NaMnAsO4 (Pnma); GGA-PBE (remark: not the ground state); lattice parameter a: 10.90 Å; lattice parameter b: 6.478 Å; unit-cell edge length c: 5.234 Å; density ρ: 3.896 g/cm^3; average nearest-neighbor distance: 1.866 Å; minimum distance from As to its nearest neighbors: 1.703 Å; vs experiment: a = 10.853, b = 6.383, c = 5.157 Å (diffraction, on the paper's own axes)
PbFe₄O₇ (C2/c); PBE+U; average volume per atom: 15.5 Å³ per atom
ordered PdTe₀.₅Se₁.₅ (Pc); rev-vdW-DF2; minimum distance from Te to its nearest neighbors: 2.658 Å; longest Te bond length in the first coordination shell: 2.717 Å
ordered Hf₀.₅Ti₀.₅Te₂ (P3̄m1); r²SCAN (remark: doubtful: it includes the strain energy of another functional's geometry); heat of formation: -0.89 eV per atom
BiPb2TaO6 (Amm2); GGA-PBE; computed minimum direct band gap: 2.058 eV
SrHfSb₂S₂ (P4mm); GGA-PBEsol; heat of formation: -1.03 eV per atom
NaAg₄Sb₂ (R3̄m), +1.5% uniaxial strain along [1-100]; PET-OMat-S (machine-learned potential); strain-induced change in total energy: 0.431 meV/atom; stress along the uniaxial loading direction (positive for tension): 0.416 GPa
EuCo₂Al₉ (P6/mmm), +4.5% uniaxial strain along [1-100]; r²SCAN; computed energy band gap: 0.00 eV
Pb2Si2Se3Te3 (Cm); LDA; N(E) within ~0.2 eV of E_F: 0.271 states/eV per atom
CoWP (Pnma), +1% uniaxial strain along [010]; LAK; N(E) within ~0.4 eV of E_F: 0.518 states/eV per atom
Rb₂TaNbO₆ (Pmm2), at 20 GPa; r²SCAN (remark: doubtful); hole eff. mass (directional harmonic avg.): 1.344 m0
BP (P63mc), at 10 GPa; PBE0@PBE; computed minimum direct band gap: 4.280 eV; vs experiment: BP (F-43m): smallest direct gap 4.25 eV (film, photo- and electroreflectance)
WVO₄ (P2₁/c); GGA-PBE; net magnetic moment μ: 0.38 Bohr magnetons per atom
Ag₂NiSiO₄ (Pc); PBE+U; net magnetic moment μ: 0.25 Bohr magnetons per atom
matlockite-type SrFCl (P4/nmm); PET-MAD-S 1.6+D3(BJ) (machine-learned potential); average volume per atom: 19.6 Å³ per atom; vs experiment: volume 19.74 Å³/atom (diffraction)
1T-hafnium diselenide; r²SCAN+rVV10; average volume per atom: 25.2 Å³ per atom